Cr2As (P4/nmm): calculated and measured properties

### Density
| source | value | notes |
|---|---|---|
| DFT-LDA | 8.026 g/cm³ | calculated |
| r²SCAN+rVV10 | 6.47 g/cm³ | calculated |
| DFT (PBE) | 7.37 g/cm³ | calculated |
| DFT (r2SCAN) | 6.36 g/cm³ | calculated |
| measured | 7.04 g/cm³ | tetragonal, 298 K |

### Volume
| source | value | notes |
|---|---|---|
| PET-OMat-S (machine-learned potential) | 13.35 Å³/atom | calculated |
| DFT-LDA | 12.29 Å³/atom | calculated |
| r²SCAN+rVV10 | 15.31 Å³/atom | calculated |
| MACE-MPA-0 (machine-learned potential) | 13.15 Å³/atom | calculated |
| DFT (r2SCAN) | 15.58 Å³/atom | calculated |
| DFT (PBE) | 13.43 Å³/atom | calculated |
| measured | 13.64 Å³/atom | diffraction |

### Lattice constant c
| source | value | notes |
|---|---|---|
| DFT-LDA | 6.186 Å | calculated |
| measured | 6.34 Å | Cu2Sb type |
| measured | 6.344 Å | Cu2Sb type |
| measured | 6.346 Å | Cu2Sb type, X-ray diffraction |
| measured | 6.33 Å | tetragonal |

### Lattice constant a
| source | value | notes |
|---|---|---|
| DFT-LDA | 3.453 Å | calculated |
| measured | 3.62 Å | Cu2Sb type, X-ray diffraction |
| measured | 3.61 Å | tetragonal |
| measured | 3.592 Å | Cu2Sb type |